DFT results

crystal; symmetry; case; experiment; method; remark; result
Sc6AlN7; R-3; -; -; r2SCAN+rVV10; doubtful: it includes the strain energy of another functional's geometry; formation energy per atom -2.13 eV atom⁻¹
Hf₂V₃Ni; #166; -; -; PET-OMat-S (machine-learned potential); -; "elastic stiffness c44 68.29 GPa; polycrystalline Poisson's ratio ν (Hill average) 0.327; polycrystalline longitudinal elastic wave velocity vl 4.655 km/s; shear sound speed (polycrystalline) 2.361 km/s; ΘD (elastic) 314.4 K"
magnesium boron nitride (Mg₃BN₃); #123; -; -; vdW-DF3-opt1; -; lowest q = 0 optical phonon frequency ν_opt (minus sign if imaginary) 140.9 1/cm
Nb₂MoZn; #123; -; -; RPA@r2SCAN; -; formation energy per atom -0.07 eV atom⁻¹
TiTa₃; #123; -; -; PBEsol+DMFT; -; "largest long-lived d-shell local moment in the paramagnetic state 0.260 Bohr magnetons; highest instantaneous on-site magnetic moment of the d electrons 1.626 Bohr magnetons; ratio of the quasiparticle effective mass to the band mass 1.083"
Ba₃In₂As₃P; #5; at 1 GPa; -; PBEsol; -; lowest q = 0 optical phonon frequency ν_opt (minus sign if imaginary) 40.04 1/cm
Sc₂RhZn; #225; -; -; HSE06; -; cell volume per atom 17.6 Å³ per atom
AlB2N3; P-4m2; +1.5% biaxial strain in the (001) plane; -; r²SCAN; -; cell volume per atom 7.4 Å³ per atom
Zr₂Ni₂Sn; #65; -0.75% biaxial strain in the (010) plane; unstrained Zr2Ni2Sn (P4/mbm): volume = 17.05 Å³/atom (diffraction); r²SCAN; -; cell volume per atom 17.4 Å³ per atom
K₇TaO₆; #146; -; -; HSE06; -; computed direct gap Eg,dir 3.600 eV
ZnHg₃Se₄; #8; -; -; Stillinger-Weber (force field); -; bulk modulus 56 GPa
HfTiWN₃; #107; -; -; MACE-MPA-0 (machine-learned potential); -; bulk modulus 271 GPa
RhCo2Al4; R-3m; -; -; SevenNet-l3i5 (machine-learned potential); -; lowest q = 0 optical phonon frequency ν_opt (minus sign if imaginary) 146.9 1/cm
SnSi₅; #119; -; -; r²SCAN; -; "lowest q = 0 optical phonon frequency ν_opt (minus sign if imaginary) 92.94 1/cm; isotropic average of the lattice thermal conductivity tensor at 300 K 47.27 W m-1 K-1; κ_lat ⊥ c at 300 K 54.96 W m-1 K-1; directionally averaged lattice thermal conductivity at 300 K without isotope scattering 51.79 W m-1 K-1"
Pt₃In₂S₂; #166; on the lattice of Rh3In2S2; -; r2SCAN+D3(BJ); -; near-Fermi-level density of states (DOS, window half-width ≈ 0.2 eV) 0.405 states/eV per atom
MoGaOCl4; C2; -; -; rVV10; -; formation energy per atom -1.30 eV atom⁻¹